crystal; system; method; mean atomic volume [Å^3/atom]; experiment
rocksalt ZrN; biaxially strained by -0.75% in the (001) plane; DFT-PBE; 12; unstrained ZrN (Fm-3m): volume 11.99 Å³/atom (diffraction)
Cr3Si-type Mo3Al; under 3 GPa pressure; MACE-MPA-0 (machine-learned potential); 15; -